Computed values

compound & space group & system & functional & remark & result & experimental value \\
\hline
Ti2VSSe5 & P3m1 & on the lattice of Hf2VSSe5 & MS2 & - & density of states within about 0.2 eV of the Fermi energy 0.289 states/eV per atom; electron spin polarization in an energy window around EF 57.57 %; highest spin magnetic moment among all atomic sites 1.461 Bohr magnetons & - \\
zircon-type scandium vanadate & #141 & +3% biaxial strain in the (110) plane & HSE06 & - & atomic volume 12 Å³/atom & unstrained ScVO4 (I41/amd): volume = 11.72 Å³/atom (diffraction) \\
Rb2NaCoH6 & P-3m1 & +3.6% shear strain between [0001] and [1-100] & HSE06+BSE & - & median energy of optical transitions 6.952 eV & - \\
barium zincate & #152 & -1.6% biaxial strain in the (10-10) plane & HSE06 & - & calculated minimum direct band gap 4.034 eV; energy difference ΔE with respect to the unstrained lattice 3.851 meV per atom; half-trace of the in-plane stress tensor (compression negative) -2.164 GPa & - \\
BaBiBrCd & #129 & - & optB86b-vdW & - & density of states within about 0.2 eV of the Fermi energy 0.146 states/eV per atom & - \\
post-perovskite manganese metagermanate & - & - & HSE06 & not the ground state & highest spin magnetic moment among all atomic sites 4.585 Bohr magnetons & MnGeO3 (orthopyroxene (enstatite type), Pbca): ordered moment = 4.27 μB (for Mn, 1.1 K, second Mn sublattice, neutron diffraction) \\
BLaPd₃ & #221 & - & PBEsol & doubtful & density 9.478 g/cm³; ⟨dNN⟩ 2.354 Å; length of lattice vector a 4.347 Å; avg. NN distance at the La site (12 neighbors) 3.074 Å & a = 4.229 Å (diffraction) \\
Br₆MoRb₂ & #225 & - & rVV10+U & - & atomic volume 32 Å³/atom & - \\